Calculated properties

r²SCAN gives a slab cut parallel to the (110) plane of AlAs (about 14 Å thick) an E$_{vac}$ − E$_{CBM}$ of 4.48 eV. PBE+D3 predicts that a free-standing 2D crystal of Si$_{3}$H has a calculated maximum gap around the Fermi energy of 0.843 eV and a calculated E$_{LUMO}$ − E$_{HOMO}$ of 0.843 eV. PBEsol predicts that a (0001) slab of FeCo$_{2}$ [P$\bar{3}$m1] (12.3 Å film) has a DOS within ~0.2 eV of E$_{F}$ of 1.277 states/eV per atom, a spin polarization ratio near the Fermi energy of -73.80 % and a largest single-site spin moment (m$_{max}$) of 2.561 μB. LAK predicts that a (010) slab of MgCdZn$_{2}$Te$_{4}$ [Cm] (4.4 Å film) has an E$_{vac}$ − E$_{CBM}$ of 2.87 eV. PBEsol predicts that W [Im-3m] has a mean atomic volume of 15.7 Å3/atom. When it is measured, the volume is 15.85 Å³/atom (298 K, diffraction). PBEsol gives a free-standing 2D crystal of W$_{2}$MoReSeS$_{7}$ an E$_{form}$ of -0.74 eV/atom. PBE gives a (110) slab of CsCl-type NiAl (6.0 Å film) (remark: doubtful: it includes the strain energy of another functional's geometry) a surface energy per unit area of 1.49 J/m2. r2SCAN+rVV10 gives a neutral Zn vacancy in ZnSiO3 [C2/m] (30-atom cell) (remark: doubtful) a total magnetization of the cell of 2 μB. HSE06@PBE gives a (10$\bar{1}$0) slab of LuF$_{3}$ [P$\bar{3}$m1] (13.2 Å film) a VBM depth below vacuum of 11.45 eV. r2SCAN+rVV10 predicts that Sc2O3 [R-3c] has an E$_{form}$ of -3.89 eV/atom. In the lab, Sc2O3 (Ia-3) shows a formation enthalpy of -1908 kJ/mol. PBE predicts that a neutral missing O atom (next to 3 La and 1 Y) in LaYO$_{3}$ [P2$_{1}$/m] (30-atom cell, from the pure elements) (remark: doubtful: it includes the strain energy of another functional's geometry) has a formation enthalpy of 6.48 eV. PBEsol predicts that a slab cut parallel to the (001) plane of Li$_{4}$NH (about 10 Å thick) has a VBM depth below vacuum of 2.44 eV. PBEsol predicts that the (100) surface of Sn2SSe [Pmn21] (6.2 Å film) (remark: doubtful: it includes the strain energy of another functional's geometry) has a surface energy per unit area of 0.46 J/m2. HSE06 predicts that Ga on the Zn site (site 5 of 5) in CdZn$_{5}$S$_{3}$Se$_{3}$ [P3m1] (5% Ga) (remark: doubtful: the run may have ended in a false, metastable or unconverged electronic or spin state) has a calculated maximum gap around the Fermi energy of 1.240 eV, a total magnetization of the cell of 0.000 μB and a largest single-site spin moment (m$_{max}$) of 0.000 μB. r2SCAN+D3(BJ) predicts that a (11$\bar{2}$0) slab of InGaS$_{3}$ [R3c] (9.5 Å film) has a surface energy per unit area of 0.56 J/m2. rev-vdW-DF2 gives a neutral Se-on-S antisite (next to 3 Zr) in ZrPtS$_{2}$Se$_{2}$ [P3m1] (24-atom cell, from the pure elements) a formation enthalpy of 0.53 eV.